Simulation summary

Compound	Space group	System	Method	Remark	Result	expt.
K3SmAs2S8	C2/c	after r2SCAN+rVV10 structural relaxation	HISS	4f levels left out	calculated VBM–CBM gap 3.25 eV	band gap = 2.2 eV (UV/vis/NIR spectroscopy)
CsCl-type TmZn	-	-	SCAN	-	shear modulus (isotropic average) 39.8 GPa; isotropic Young's modulus 101 GPa; orientation-averaged Poisson's ratio 0.269; elastic constant C11 107 GPa; elastic constant C12 55.6 GPa; elastic constant C13 55.6 GPa	shear modulus = 38.1 GPa (single crystal, 300 K, Hill average of measured single-crystal elastic constants), Young's modulus = 97 GPa (single crystal, 300 K, Hill average of measured single-crystal elastic constants), Poisson's ratio = 0.27 (single crystal, 300 K, Hill average of measured single-crystal elastic constants), C11 = 103.03 GPa (300 K), C12 = 55.2 GPa (at 300 K)
barium mercury sulfide Ba2HgS5	Pnma	-	r2SCAN-L	-	calculated VBM–CBM gap 1.77 eV	-
NdB6	Pm-3m	-	RPBE	-	cell parameter a 4.162 Å	a = 4.128 Å
indium fluoride InF3	R-3c	-	GGA-PBE	-	cell parameter a 5.589 Å; lattice parameter c 14.569 Å	a = 5.419, c = 14.43 Å (VF3 type)
Nb-Co compound NbCo3	P6_3mc	-	HSEsol	-	magnetic moment per atom 1.54 μ_B/atom	NbCo3 (C15, Fd-3m): saturation moment per atom = 0.128 μB
X2 phase Y2SiO5	-	-	HSE	-	ε_∞ 3.15	electronic permittivity = 3.12 (middle principal value, infrared generalized ellipsometry)
BaTe4O9	C2/c	-	HSE06+D3	-	calculated direct band gap 4.42 eV	-
magnesiochromite (MgCr2O4)	-	-	r²SCAN	-	atomic volume 10.4 Å³/atom	volume = 10.33 Å³/atom (diffraction)
spinel Sn3N4	-	-	r²SCAN	-	isotropic Young's modulus 269 GPa; orientation-averaged Poisson's ratio 0.257; elastic constant C11 280 GPa; elastic constant C12 137 GPa; elastic constant C13 137 GPa; elastic constant C33 280 GPa	-
GdB6	Pm-3m	-	r2SCAN+D4	in its own antiferromagnetic order	magnetic moment per atom 0.00 μ_B/atom	-
cubic NbC	-	-	r2SCAN+rVV10	the same as its TO mode, since it is a metal in this method	ω_LO(Γ) 519 1/cm	-
Pb	Fm-3m	-	BEEF-vdW	-	cell parameter a 5.105 Å	a = 4.95 Å (fcc (A1), 293 K, 99.999% purity, X-ray diffraction)
AlB2-type CrB2	-	-	PBE0	-	shear modulus (isotropic average) 215 GPa; isotropic Young's modulus 498 GPa; orientation-averaged Poisson's ratio 0.160; elastic constant C11 662 GPa; elastic constant C12 112 GPa; elastic constant C13 78.9 GPa	shear modulus = 175 GPa (single crystal, 300 K, rectangular parallelepiped resonance), Young's modulus = 540 GPa, Poisson's ratio = 0.207 (300 K, Hill average of measured elastic constants), C11 = 583.7 GPa (single crystal, 300 K, rectangular parallelepiped resonance), C12 = 117.3 GPa (single crystal, 300 K, rectangular parallelepiped resonance), C13 = 119.7 GPa (single crystal, 300 K, rectangular parallelepiped resonance)
MgAl2O4 spinel	Fd-3m	-	r²SCAN	-	elastic constant C33 287 GPa; elastic constant C44 155 GPa; elastic constant C66 155 GPa	C44 = 154 GPa (spinel, 298 K)
sodalite-type Ca4Al6WO16	I-43m	-	rVV10	-	shear modulus (isotropic average) 33.1 GPa; isotropic Young's modulus 87.8 GPa; orientation-averaged Poisson's ratio 0.324; elastic constant C11 106 GPa; elastic constant C12 71.7 GPa; elastic constant C13 71.7 GPa	-
stannite Cu2CdSnSe4	-	-	GGA-PBEsol	-	cell parameter a 5.806 Å; lattice parameter c 11.392 Å	a = 5.832 Å (tetragonal)
tetragonal CsAuI3 perovskite	I4/mmm	-	PBE+D3	-	enthalpy of formation -0.70 eV/atom	-
Pd-In compound PdIn	Pm-3m	-	optB88-vdW	-	atomic volume 18.0 Å³/atom	-
Li2In2GeSe6	Cc	on the r2SCAN+rVV10 structure	an optimally tuned hybrid with spin-orbit coupling	-	calculated VBM–CBM gap 2.62 eV	band gap = 2.3 eV (powder)
hexagonal Laves phase LaOs2	-	-	AM05	-	enthalpy of formation 0.01 eV/atom	-
spinel ZnCr2S4	Fd-3m	-	r²SCAN	-	magnetic moment per atom 0.86 μ_B/atom	saturation moment per atom = 0.8571 μB (single crystal, in a saturating field, 1.5 K, pulsed-field magnetisation)
antifluorite Mg2Ge	Fm-3m	-	r²SCAN	-	shear modulus (isotropic average) 49.6 GPa; isotropic Young's modulus 115 GPa; orientation-averaged Poisson's ratio 0.157; elastic constant C11 124 GPa; elastic constant C12 21.5 GPa; elastic constant C13 21.5 GPa	shear modulus = 46.8 GPa (Voigt average from measured stiffnesses), C11 = 117.9 GPa (sound velocities), C12 = 23 GPa (single crystal, 298 K, adiabatic)
BaMn2P2	I4/mmm	-	BLYP	-	cell parameter a 4.037 Å; lattice parameter c 13.212 Å	a = 4.038, c = 13.065 Å (ThCr2Si2-type tetragonal, 300 K, powder XRD)